Computed values

crystal  symmetry  case  method  remark  result  lab value
BiSb3S2Te4  Pm  sheet, 2 layers  HSE06+D3  doubtful  E_vac − E_CBM 4.2 eV  -
AuCu5  -  (10-10) film, about 12 Å thick ({11-20} on the underlying hexagonal axes), with Zn for the outermost Cu  r2SCAN meta-GGA  -  work function φ 4.1 eV  -
RuCo2Al(110)  Fm-3m, no. 225  6.1 Å thick  PBEsol+DMFT  -  largest screened d-shell local moment in the paramagnetic phase 1.011 μB; largest instantaneous d-electron local moment 1.633 μB; ratio of the quasiparticle effective mass to the band mass 2.391  -
alpha-LiNbWO6(100)  -  9.4 Å thick  optPBE-vdW  -  computed direct band gap 3.016 eV  -
MgZr2N3  Pnma, no. 62  Cd_Mg center, substitution level 1/8  DFT-LDA  doubtful: it includes the strain energy of another functional's geometry  energy of substitution 3.3 eV  -
HfZrO  P3m1  (11-20) surface, 4.8 Å film  WC  -  N(E) within ~0.2 eV of E_F 0.760 states/eV per atom  -
Pd2Cu7Al2Sn  Imm2, no. 44  -  DFT (PBEsol)  -  N(E) within ~0.4 eV of E_F 0.338 states/eV per atom; mixing energy relative to Pd2Cu7Sn3 and Pd2Cu7Al3 in the Imm2 structure 6.509 meV per atom  -
Sc4SiTe3  I4/mmm  (100) surface, 8.5 Å film  MACE-MPA-0 (machine-learned potential)  -  surface energy σ 0.4 J m-2  -
Ti4Si2CdSb5  C2, no. 5  near configuration  DFT-LDA  -  N(E) within ~0.4 eV of E_F 0.588 states/eV per atom  -
Sc2Zr2Fe2Si3Ge  Cm, no. 8  -  HSE12s  -  N(E) within ~0.4 eV of E_F 0.452 states/eV per atom; mixing energy relative to ScZrFeGe2 and ScZrFeSi2 in the C2/m structure 18.30 meV per atom  -
RbCl2F(110)  P4/mmm, no. 123  14.0 Å thick  r2SCAN meta-GGA  -  E_vac − E_VBM 6.5 eV  -
BaNiGa3  I4mm, no. 107  -  PBEsol+DMFT  -  largest screened d-shell local moment in the paramagnetic phase 0.077 μB; largest instantaneous d-electron local moment 0.979 μB; ratio of the quasiparticle effective mass to the band mass 1.132  -
CaAgZn4  F-43m  neutral Ca-on-Ag antisite, 24-atom cell, from the pure elements  r²SCAN-L  doubtful: it includes the strain energy of another functional's geometry  formation enthalpy -0.4 eV  -
Ba12Sr3PTe14  Fmm2  -  HSE06 hybrid DFT  -  computed energy of the lowest unoccupied state relative to the highest occupied state 0.000 eV  -
gamma-titanium monoaluminide  P4/mmm, no. 123  Mg_Al center, 25% Mg-doped  DFT (PBEsol)  -  N(E) within ~0.4 eV of E_F 0.966 states/eV per atom  -
CsRb2TcO4  I-42m, no. 121  -  DFT (PBEsol)  -  max. Γ phonon freq. (computed cell) 783.6 cm⁻¹  -
IrAgBi2O8  P2/m, no. 10  V_O× center (site 2 of 3), 24 atoms/cell  r2SCAN meta-GGA  -  N(E) within ~0.4 eV of E_F 0.472 states/eV per atom  -
KTlCl4  I41/a, no. 88  -  PET-OMat-S (machine-learned potential)  -  V/N 33 Å3/atom  volume = 30.33 Å³/atom (diffraction)
ScGeTaO6(100)  P42nm, no. 102  9.3 Å thick  HSE06 hybrid DFT  -  surface energy σ 1.1 J m-2  -
Y2PdGa  P4/mmm, no. 123  -  r2SCAN meta-GGA  -  N(E) within ~0.2 eV of E_F 0.541 states/eV per atom; mean Fermi velocity ⟨v_F⟩ 4.472 10⁵ m/s  -
Mg4HfAg5  P4/mmm, no. 123  -  HISS  -  computed bandgap 0.0 eV  -
AuGeP2  I-42d  (110) surface, 9.8 Å film  HSE06 hybrid DFT  doubtful: it includes the strain energy of another functional's geometry  surface energy σ 0.5 J m-2  -
HfZr2Rh2NiAl3(010)  Amm2, no. 38  6.1 Å thick  r2SCAN meta-GGA  -  nearest-neighbor distance averaged over all atoms 2.560 angstrom; film thickness t from the outermost nuclear positions 4.561 angstrom; smallest interatomic separation 2.430 angstrom  -
TlBr  Cmcm  neutral Tl vacancy, 24-atom cell, Br-rich  HSE06 hybrid DFT  doubtful: it includes the strain energy of another functional's geometry  formation enthalpy 0.4 eV  -
Au2Cu2Sn  P4/mbm, no. 127  -  DFT-LDA  -  N(E) within ~0.2 eV of E_F 0.249 states/eV per atom  -
Ca2IrAgC  P4/mmm, no. 123  Xe_i× center, pure-element reservoirs, 30-atom supercell  r²SCAN+SOC  doubtful: it includes the strain energy of another functional's geometry  formation enthalpy 4.6 eV  -
Zn2AlNO2  Cmc21, no. 36  Ga_Zn center, substitution level 1/12  r²SCAN+D3(BJ)-ATM  -  computed widest band gap in the vicinity of the Fermi level 2.192 eV; computed energy of the lowest unoccupied state relative to the highest occupied state 0.000 eV  -
SnSi11  P31m, no. 157  V_Si× center (site 5 of 5), supercell size: 36 atoms, chemical potential limit: Si-rich  r2SCAN meta-GGA  doubtful: it includes the strain energy of another functional's geometry  formation enthalpy 3.7 eV  -
CsLiTlBi  R3m, no. 160  -  BEEF-vdW  doubtful: it includes the strain energy of another functional's geometry  E_form -0.3 eV per atom  -
IrCo3Ag3Cu  P-4m2, no. 115  Zn_Ir center, substitution level 1/4  PBEsol+DMFT  -  largest screened d-shell local moment in the paramagnetic phase 1.673 μB; largest instantaneous d-electron local moment 1.884 μB  -
Y2HfGa2(100)  P4/mbm, no. 127  7.3 Å thick  r2SCAN meta-GGA  -  surface energy σ 1.7 J m-2  -
NiPdAuZn3  I4/mmm, no. 139  -  SG4  doubtful: the cell and its end members may not have kept one structure  mixing energy relative to NiAu2Zn3 and NiPd2Zn3 in the P4/mmm structure -7.012 meV per atom  -